Computed values

formula	space group	case	functional	volume [Å³/atom]	experiment
D019 WIr3	P63/mmc	+0.8% biaxial strain in the (11-20) plane	MACE-MPA-0 (machine-learned potential)	15	unstrained WIr3 (P63/mmc): volume 14.35 Å³/atom (diffraction)
K₃AuSn₄	Pmmn	under an applied pressure of 3 GPa	DFT-r2SCAN	32	-
CaZnTeSO8	P3m1	-	PET-OMat-S (machine-learned potential)	15	-
ScInSe₃	P2/m	-	DFT-r2SCAN	31	-
Y₂Cr₂C₃	C2/m	under biaxial strain of +2% in the (001) plane	PET-OMat-S (machine-learned potential)	14	-
A15 V₃Al	-	under biaxial strain of +1.5% in the (001) plane	SevenNet-l3i5 (machine-learned potential)	14	-
Ir₂Ni	P3̄m1	under biaxial strain of -0.75% in the (112̄0) plane	DFT-HSE06	13	-
Ta4V3	P6/mmm	-	r2SCAN-L	16	-
Cs2SnBr4I2	I4/mmm	-	BEEF-vdW	44	-
TiIn₂AlO₆	R3	under biaxial strain of +1% in the (0001) plane	MACE-MPA-0 (machine-learned potential)	11	-
K₂TlPO₄	Imm2	-	DFT-r2SCAN	17	-
C₄H₅NO₄S	P1̄	-	r2SCAN+rVV10	10	volume 10.29 Å³/atom (150 K, diffraction)
SrCrF6	Fm-3m	-	MACE-MPA-0 (machine-learned potential)	20	SrCrF6 (R-3m): volume 12.52 Å³/atom (diffraction)
Mn₂Al	I4/mmm	under biaxial strain of -0.5% in the (110) plane	DFT-HSE06	11	-
Ca₈Pd₅AuZn₂	Fmm2	Fmm2-ordered, unlike-pair fraction 50%	SevenNet-l3i5 (machine-learned potential)	25	-
BaLa₅S₈	I4̄	-	DFT-HSE06	24	-